First-principles data

Crystal; Symmetry; Case; experiment; Theory; Atomic volume [Å³ per atom]
HfTi3N4; I4/mmm; -; -; BEEF-vdW; 10.2
TaAu5; C2/m; at 12 GPa; -; r2SCAN+SOC; 16.4
YPd2Zn; Fm-3m; -; -; HISS; 18.0
Hf2ScMn3Ge3; Amm2; -; -; DFT (PBEsol); 15.5
γ-TiCu; P4/nmm; -2.4% biaxial strain in the (100) plane; unstrained TiCu (P4/nmm): volume 14.22 Å³/atom (diffraction); r2SCAN+D3(BJ)-ATM; 13.7
Ge3Sn3C2; R3m; -; -; DFT-LDA; 19.0
KAgF2; P63/mmc; -; -; r2SCAN+D3(BJ); 16.1
Sn2AsS; R-3m; -; -; DFT (PBEsol); 23.3